DFT results

hexagonal iron germanide, +3% biaxial strain in the (10-10) plane | MACE-MPA-0 (machine-learned potential) (remark: without LO-TO splitting) | maximum zone-center phonon frequency (no LO-TO splitting): 295 cm^-1; vs experimental value: unstrained FeGe (cubic B20, P213): highest zone-centre phonon 290 cm⁻¹ (single crystal, far-infrared reflectivity)
ordered HgIn₀.₅Al₀.₅I₂ (space group P1, triclinic) | DFT-PBEsol | computed Eg^dir: 1.744 eV
ordered Ge₀.₂Si₀.₈ (space group I4̄m2, tetragonal) | DFT-PBEsol (remark: without LO-TO splitting) | maximum zone-center phonon frequency (no LO-TO splitting): 493 cm^-1
LiInTe2 (space group P-3m1), +1.5% uniaxial strain along [11-20] | DFT (LDA) | lowest zone-center optical phonon frequency (negative if imaginary): 89.45 cm^-1
TaV₂Mo₅ (space group I4/mmm, tetragonal), on the lattice of TaNb2Mo5 | PET-OMAD-S (machine-learned potential) (remark: without LO-TO splitting) | maximum zone-center phonon frequency (no LO-TO splitting): 265 cm^-1
stannite copper zinc germanium sulfide (space group I4̄2m, tetragonal) | DFT-HSE06 | computed band-gap energy: 1.70 eV; vs experimental value: band gap 2.25 eV (stannite, 300 K, direct)
ordered BaAl₀.₅In₁.₅Se₂Te₂ (space group Pm, monoclinic) | DFT-PBEsol (remark: doubtful) | average electron effective mass: 0.36 m_e
Ga4Ge2TeSe (space group I-4) | GLLB-SC | average electron effective mass: 0.03 m_e
ordered CsCuTe₀.₇₅Se₀.₂₅ (space group Cm, monoclinic), -1.5% uniaxial strain along [100] | PET-OMAD-S (machine-learned potential) | volume per atom: 38.8 Å³/atom
antimony sulfochloride (space group C2/m, monoclinic) | HSE06+D3(BJ) | computed band-gap energy: 1.88 eV
TiCoSi (space group P-62m) | DFT-r2SCAN (remark: doubtful: the average over energy may be far from the value at the Fermi level itself, and can even change the other way) | density of states within about 0.2 eV of the Fermi energy: 0.648 states/eV per atom
Nb3Mo5 (space group Fmmm) | PET-MAD-S 1.6 (machine-learned potential) (remark: without LO-TO splitting) | maximum zone-center phonon frequency (no LO-TO splitting): 228 cm^-1